Computed values

| compound | symmetry | system | experiment | theory | remark | result |
|---|---|---|---|---|---|---|
| BaSrCa<sub>2</sub>P<sub>2</sub>O | I4mm, No. 107 | - | - | GGA-PBEsol | - | K<sub>0</sub> 57 GPa |
| Li<sub>3</sub>SbS<sub>4</sub> (lithium thioantimonate) | I4/mmm, No. 139 | - | - | GGA-PBEsol | - | density of electronic states g(E) within roughly 0.2 eV on either side of the Fermi level 0.552 states/eV per atom |
| TaCr<sub>2</sub> | Fd-3m, No. 227 | - | - | GGA-PBEsol | - | Poisson's ratio (Voigt–Reuss–Hill average) 0.352; aggregate compressional wave velocity V<sub>P</sub> 5.660 km s⁻¹; polycrystalline transverse sound velocity 2.703 km s⁻¹; Debye temperature (elastic) 380.7 K |
| Cr<sub>3</sub>Al<sub>4</sub> | I4/mmm, No. 139 | under biaxial strain of -2.4% in the (001) plane, other dimensions fixed | - | GGA-PBEsol | - | magnetic moment 0.26 μB per atom |
| FePtAgCu | I-4m2, No. 119 | - | - | MACE-MPA-0 (machine-learned potential) | - | heat of formation 0.04 eV atom⁻¹ |
| WIrCoCu | F-43m, No. 216 | - | - | r²SCAN | - | mean atomic volume 13.3 Å³ per atom |
| ZrCoGa<sub>5</sub> | P4/mmm, No. 123 | using the LuCoGa<sub>5</sub> cell parameters | - | optB88-vdW | - | density of electronic states g(E) within roughly 0.2 eV on either side of the Fermi level 0.400 states/eV per atom |
| Sr<sub>3</sub>Al<sub>3</sub>Ge<sub>2</sub>TaO<sub>14</sub> | P321, No. 150 | - | - | DD-RSH-CAM | - | calculated min. direct gap 8.064 eV |
| Hf<sub>2</sub>ZrSiC<sub>4</sub> | P3m1, No. 156 | ordering with P3m1 symmetry, 30% of pairs unlike | - | evGW0@r²SCAN | - | calculated band-gap energy 1.54 eV |
| Ge<sub>3</sub>Sc<sub>2</sub>Se<sub>3</sub>Te<sub>3</sub> | R3m, No. 160 | +3.6% equibiaxial strain in (0001) | - | HSE | - | density of electronic states g(E) within roughly 0.4 eV on either side of the Fermi level 0.177 states/eV per atom |
| Hf<sub>2</sub>MnIr<sub>2</sub>NiAl<sub>2</sub> | P-4m2, No. 115 | - | - | PET-OMat-S (machine-learned potential) | - | heat of formation -0.76 eV atom⁻¹ |
| tetragonal SrSnO3 | I4/mcm | +3% biaxial strain in the (001) plane | unstrained SrSnO3 (Pnma): band gap = 3.93 eV | PBE0 | - | calculated band-gap energy 3.66 eV |
| Ti<sub>2</sub>ZrMoS<sub>8</sub> | P2/m, No. 10 | under uniaxial strain of -2.25% in the [100] direction, other dimensions fixed | - | HSE | - | density of electronic states g(E) within roughly 0.4 eV on either side of the Fermi level 0.106 states/eV per atom; spin polarization near the Fermi level 71.01 %; largest local magnetic moment (spin contribution) 1.464 Bohr magnetons |
| Sn<sub>7</sub>S<sub>2</sub>Se<sub>2</sub>Te<sub>3</sub> | C2/m, No. 12 | uniaxial strain ∥ [100]: +3% | - | GGA-PBEsol | - | longest Sn bond length in the first coordination shell 3.386 Å; mean strain normal to the load axis -0.457 % |
| CoAu<sub>2</sub>In<sub>2</sub> | P3m1, No. 156 | - | - | OFR2 | - | heat of formation -0.03 eV atom⁻¹ |
| Sr<sub>2</sub>SnMg<sub>2</sub>Se<sub>5</sub> | I4mm, No. 107 | - | - | MACE-MPA-0 (machine-learned potential) | - | mean atomic volume 27.2 Å³ per atom |
| Si<sub>6</sub>H<sub>18</sub>F<sub>2</sub>N<sub>2</sub>Pd | C2/m, No. 12 | - | - | r²SCAN+rVV10 | - | density ρ 1.800 g/cc; average nearest-neighbor distance 1.438 Å; lattice parameter along the a axis 9.486 Å; cell parameter along the b axis 7.871 Å; unit-cell edge length c 8.880 Å; conventional unit cell angle β 92.13 ° |
| BaCaBiBr | R-3m, No. 166 | under uniaxial strain of -4.5% in the [1-100] direction, other dimensions fixed | - | r²SCAN | - | calculated min. direct gap 2.211 eV |
| ordered Zn<sub>0.5</sub>Hg<sub>0.5</sub>S<sub>0.5</sub>Se<sub>0.5</sub> | P3m1, No. 156 | under biaxial strain of -4.5% in the (10-10) plane, other dimensions fixed | - | r²SCAN | - | energy difference ΔE with respect to the unstrained lattice 50.86 meV atom⁻¹; mean in-plane stress σ<sub>∥</sub> (positive = tensile) -7.762 GPa |
| C<sub>3</sub>S<sub>8</sub> | P-1, No. 2 | P = 4.5 GPa | - | HSE06+D3(BJ) | - | calculated band-gap energy 1.68 eV |
| Sn<sub>6</sub>Te<sub>5</sub>Se | C2/m, No. 12 | - | - | BLYP | doubtful: it includes the strain energy of another functional's geometry | heat of formation -0.22 eV atom⁻¹ |
| Rb2CaZn2S4 | C2/m | - | - | r²SCAN | - | K<sub>0</sub> 33 GPa |
| TiCr<sub>2</sub>AlC<sub>2</sub> (chromium titanium aluminum carbide) | P6<sub>3</sub>/mmc, No. 194 | P = 20 GPa | TiCr2AlC2 (P63/mmc) at ambient pressure: density = 5.04 g/cm³ (ceramic); TiCr2AlC2 (P63/mmc) at ambient pressure: a = 2.926, c = 17.867 Å (295 K, powder X-ray diffraction) | GGA-PBEsol | - | lattice parameter along the a axis 2.796 Å; unit-cell edge length c 17.23 Å; density ρ 5.777 g/cc; average nearest-neighbor distance 2.047 Å; min. Al–1NN distance 2.551 Å; longest Al bond length in the first coordination shell 2.796 Å |
| TaCo | P21/m | - | - | PET-OMat-S (machine-learned potential) | - | Voigt–Reuss–Hill shear modulus 80.89 GPa; modulus of elasticity (Hill average) 216.4 GPa; Poisson's ratio (Voigt–Reuss–Hill average) 0.338; aggregate compressional wave velocity V<sub>P</sub> 4.885 km s⁻¹; polycrystalline transverse sound velocity 2.417 km s⁻¹; Debye temperature (elastic) 332.1 K |